crystal  symmetry  case  method  remark  result  observed
GaNbO4  C2/m  -  DFT (PBEsol)  -  cell volume per atom 12.4 Å3/atom  GaNbO4 (C2): volume = 12.59 Å³/atom (diffraction)
(010) Cd3S2Te surface  Fdd2, #43  d_slab = 6.4 Å  hybrid DFT (HSE06)  -  computed minimum direct band gap 2.590 eV  -
(010) NiRu4 surface  Immm, #71  d_slab = 3.7 Å  DFT (PBEsol)  -  electron work function 4.99 eV  -
(10-10) PtSc6Te2 surface  P-62m, #189  d_slab = 20.1 Å  DFT (LDA)  doubtful: it includes the strain energy of another functional's geometry  surface energy per unit area 1.08 J/m^2  -
Al5GaNi6  Cmmm, #65  neutral vacancy on the Al sublattice (V(Al)) (site 3 of 3), 36-atom cell, chemical potentials of the pure elements  DFT (r2SCAN)  -  formation energy E_f 2.82 eV  -
Ga4Al2PAs5  Pm  neutral Al vacancy (site 2 of 2), 24-atom cell  TASK  doubtful: the moment doesn't fit the electron count, so bands are partly filled on this k-mesh  total magnetization of the cell 0.840 μ_B; largest single-site spin moment (m_max) 0.165 μ_B  -
(110) PdMoTiHf surface  P4mm, #99  d_slab = 6.8 Å  DFT (r2SCAN)  -  electron work function 4.25 eV  -
Ba2In2O5  C2/m  (001) surface, 5.9 Å film  DFT (r2SCAN)  -  computed bandgap 1.68 eV  Ba2In2O5 (Ima2): optical gap = 2.94 eV (at an unstated temperature, by diffuse reflectance spectroscopy, on a polycrystal)